| compound | space group | case | theory | volume [Å³ per atom] | lab value |
|---|---|---|---|---|---|
| A15 Cr₃Pt | - | - | PBEsol | 12.3 | volume = 13.08 Å³/atom (diffraction) |
| tetragonal YScAu₂Cd₂ | #123 | 1 + 1 superlattice | PBEsol | 20.3 | - |